We ran r²SCAN on the (100) facet of cubic Lu$_{3}$InC [Pm$\bar{3}$m, cubic] and found that its adsorption energy of whole H2 in r2SCAN is -0.16 eV.
We ran r²SCAN on Li2SrNb2O7 [Cmc21] and found that its calculated least direct gap is 2.53 eV.
When cubic Li$_{6}$Mg$_{6}$Ge$_{4}$Se$_{13}$ [I$\bar{4}$3m, cubic] is calculated with HSE06, the calculated least direct gap is 3.15 eV.
When Al2O3: α-Al2O3 with 1 C and 2 H added, structure 918e52 is calculated with our DFT code (PBEsol), the energy from the start is -5.74 eV.
We ran PBE on tetragonal SrCu$_{4}$Sn$_{2}$ [I4/mcm, tetragonal] and found that its energy of formation is -0.22 eV per atom.
When the (001) facet of tetragonal Pa$_{3}$Bi [I4/mmm, tetragonal] is calculated with r²SCAN+rVV10, the surface energy is 1.59 J/m².
When monoclinic Ca$_{3}$Cu$_{2}$Si$_{2}$ [C2/m, monoclinic] is calculated with r²SCAN, the net moment is 0.00 μB per atom.
We ran PBE-D3(BJ) on LAU-type SiO$_{2}$ (220 K, 3 bar) and found that its energy above the quartz form is 11.5 kJ/mol per T.
We ran DD-r²SCANH with spin-orbit coupling on post-aragonite barium carbonate and found that its excess of the least direct gap over the band gap by DD-r2SCANH is 0.08 eV.
When alpha-strontium cyanamide [Pnma, orthorhombic] is calculated with r²SCAN+rVV10, the volume is 16.4 Å³ per atom. When SrCN2 (R-3m) is measured, the volume is 17.12 Å³/atom (293 K, diffraction).
When the Pd overlayer on Rh(111) (−1.3% applied strain) is calculated with RPBE, the d-band centre is -2.22 eV, the lowest exchange energy with the second layer is 0.55 eV and the height of OH above the scaling line is 0.11 eV.
When a layer of Ga$_{24}$In$_{12}$N$_{36}$ 4 nm thick containing calcium impurities is calculated with VASP (HSE06 on PBE+U geometries), the level above the valence edge is 0.4976 eV, the barrier to electron capture is 0.577 eV, the log10 of the SRH lifetime is -3.87 s and the log10 of the internal quantum efficiency at 10 A/cm² is 1.89 %.
We ran r²SCAN+rVV10 on monoclinic SrLaSe$_{3}$ [P2$_{1}$/c, monoclinic] and found that its net moment is 0.00 μB per atom.
When the (118) facet of tetragonal CuZnS$_{2}$ [P$\bar{4}$m2, tetragonal] is calculated with r²SCAN, the work function is 5.93 eV.
We ran learned potential, on a structure that it relaxed and DFT didn't on the (102) facet of tetragonal LaCuSbAs [P4/nmm, tetragonal] and found that its adsorption energy of H by a learned potential, on a structure that it relaxed and DFT didn't is -0.20 eV, its adsorption energy of CH3 by a learned potential, on a structure that it relaxed and DFT didn't is 0.40 eV and its adsorption energy of H less that of CH3 by a learned potential, on a structure that it relaxed and DFT didn't is -0.60 eV.
We ran r²SCAN on O3-NaScO2 [R-3m] and found that its net moment is 0.00 μB per atom.
We ran RPBE on the (100) surface of RhPdGe2 [P21/c] and found that its adsorption energy of H by RPBE is -0.03 eV, its adsorption energy of CO by RPBE is -0.28 eV and its adsorption energy of H less that of CO by RPBE is 0.24 eV.
When monoclinic NbOCl$_{3}$ (niobium oxytrichloride) [C2/c, monoclinic] is calculated with r²SCAN+rVV10, the net moment is 0.00 μB per atom.
We ran PBEsol on LiInMo2O8 [C2/c] and found that its energy of formation is -1.99 eV per atom.
When PbTaF7 [P21] is calculated with HSE06, the calculated least direct gap is 6.04 eV.
When spinel CdSc$_{2}$Se$_{4}$ is calculated with r²SCAN+rVV10, the energy of formation is -1.62 eV per atom.
When GaIn3As4 on GaInAs2 at −1.2% strain, cation first is calculated with PBEsol, the size of the barrier's strain is 2.96 %.
When beryllium-doped GaP with a dopant concentration of 10^15.6 cm⁻³, grown at 900 °C and anion share 0 is calculated with VASP (PBEsol with hybrid band edges), the log10 of the holes per cm³ is 15.60, the acceptor level is 0.0392 eV and the supersaturation is -1.43 eV.
When triclinic Na$_{4}$SiO$_{4}$ (sodium orthosilicate) [P$\bar{1}$, triclinic] is calculated with HSE06, the calculated band gap is 5.04 eV.
We ran r²SCAN+rVV10 on the (11$\bar{1}$) facet of monoclinic TiO(SO$_{4}$) (titanium oxysulfate) [C2/c, monoclinic] and found that its surface energy is 0.63 J/m².
We ran r²SCAN on ScGaAl2O6 [R-3] and found that its volume is 9.5 Å³ per atom.
When lithium-doped CuBr with a dopant concentration of 10^20.5 cm⁻³, grown at 100 °C and anion share 1 is calculated with HSE (33% exact exchange) defect energies in mass action, the log10 of the holes per cm³ is 18.70, the log10 of the solubility per cm³ is 21.43 and the supersaturation is -0.0687 eV.
When rhombohedral AgTi$_{2}$TaS$_{6}$ [R$\bar{3}$, rhombohedral] is calculated with r²SCAN+rVV10, the density is 4.97 g/cm³, the energy above competing phases is 29 meV/atom, the cohesive energy is 5.23 eV/atom and the states at Fermi level is 0.47 per eV per atom.
When the (01$\bar{1}$8) facet of rhombohedral AuThN [R$\bar{3}$m, rhombohedral] is calculated with r²SCAN+rVV10, the surface energy is 1.05 J/m².
We ran PBE on L12 Ni$_{3}$Ge and found that its volume is 11.4 Å³ per atom.
When the (100) facet of Cu$_{2}$MnAl Heusler alloy [Fm$\bar{3}$m, cubic] is calculated with learned potential, on a structure that it relaxed and DFT didn't, the adsorption energy of H by a learned potential, which relaxed the structure is -0.35 eV.
When WS2, doped with 10^20.6 cm⁻³ Nb, grown at 1100 °C with anion share 0.8 is calculated with our DFT code (r²SCAN), the log10 of the holes per cm³ is 20.60 and the supersaturation is -0.207 eV.